First-principles data

Formula, Symmetry, Case, Functional, Remark, Result, observed
GeSi₃, P4̄m2, -, DFT (r2SCAN), -, calculated largest spacing between adjacent energy levels near the Fermi level 0.556 eV; calculated HOMO-LUMO gap 0.556 eV, -
Cs4TiGeCl12, R-3m, "neutral O interstitial, 36-atom cell", DFT (PBE), -, max. displacement of host atoms 1.112 Å, -
PbFCl-type FISr, -, "nanosheet, 1L", hybrid DFT (HSE06), -, VBM depth below vacuum 7.4 eV, -
Pt₂SSe₃, P3m1, -, PBE+D3(BJ), -, cell length a 3.723 Å; length of lattice vector c 9.541 Å, -
SnSeS, Imma, -, GLLB-SC, "doubtful: the cells may differ in a second way, such as a distortion that only some of them made, so their differences needn't come from the stated change", calculated band-gap energy 1.1 eV, "SnSeS (alloy, P-3m1): band gap = 1.59 eV (nanostructure, diffuse reflectance)"
thortveitite-type indium digermanate(110) surface, C2/m, 15.7 Å thin film, DFT (PBEsol), -, mean nearest-neighbour (NN) spacing 1.827 Å; z_max − z_min of the slab's atomic positions 15.07 Å; minimum interatomic distance 1.728 Å, -
NbS₄Sb, P2/m, "nanosheet, 2 monolayers", DFT (PBE), -, density of states within about 0.2 eV of the Fermi energy 0.178 states/eV per atom, -
Mn₂SnTi(100) surface, Ama2, 6.6 Å thin film, MACE-MPA-0 (machine-learned potential), -, E_surf 1.3 J/m^2, -
MoS₈W₃, R3m, -, PBE+D3(BJ), -, conduction-band effective mass 0.57 m_0, -
CdHg₂S₄Zn(010) surface, Cm, 4.1 Å thin film, HSE06@PBE, -, VBM depth below vacuum 6.5 eV, -
cubic zirconium monocarbide, -, -, DFT (PBEsol), -, cell length a 4.668 Å; mass per unit volume 6.742 g/cm³; mean nearest-neighbour (NN) spacing 2.334 Å; mean bond length at the C site for 6-fold coordination 2.334 Å, "a = 4.7 Å, density = 6.7 g/cm³ (fcc)"
HfSTe, P3m1, "nanosheet, 3 monolayers", PBE+D3(BJ), -, cleavage energy E_cl 0.5 J/m^2, -
AuCu, -, "(110)-oriented film, ~10 Å thick", DFT (PBE), -, vacuum work function 4.8 eV, -
FeTaSe4, Cm, "sheet, 1 layer", optB88-vdW, -, density of states within about 0.2 eV of the Fermi energy 0.277 states/eV per atom, -
In2Sb2Se3Te3, Imm2, -, rSCAN, -, density of states within about 0.4 eV of the Fermi energy 0.361 states/eV per atom, -
AlBN₂(112̄0) surface, P3m1, 7.1 Å thin film, hybrid DFT (HSE06), -, electron affinity χ 2.0 eV, -
breithauptite (NiSb), P63/mmc, "(11-20) surface, 7.8 Å film", DFT (r2SCAN), -, E_surf 1.0 J/m^2, -
HfMo₂Si₂Zr, Pmc2₁, "neutral hafnium on the zirconium site (Hf_Zr), 24 atoms per supercell", vdW-DF-cx, -, density of states within about 0.4 eV of the Fermi energy 0.462 states/eV per atom, -
Si2CGe, R3m, "(11-20) surface, 5.0 Å film", DFT (PBE), -, vacuum work function 4.8 eV, -
Al₂Mg, Cmcm, "neutral aluminum vacancy (V_Al) (next to 8 Al and 4 Mg), 36 atoms per supercell", DFT (PBE), -, mean outward NN displacement Δr around the defect -0.023 Å; max. displacement of host atoms 0.208 Å, -
alpha-MnTe, P63/mmc, -, hybrid DFT (HSE06), not the ground state, magnetic moment per atom 2.5 μB per atom, -
LuO₃Y, Cm, -, DFT (PBEsol), -, mean high-frequency relative permittivity 4.492; direction-averaged n(0) 2.119, -
CHfNNb(112̄0) surface, R3m, 6.4 Å thin film, PET-OMat-S (machine-learned potential), -, E_surf 2.7 J/m^2, -
GeSiO4, Cmmm, -, DFT (PBEsol), -, heat of formation -2.3 eV per atom, -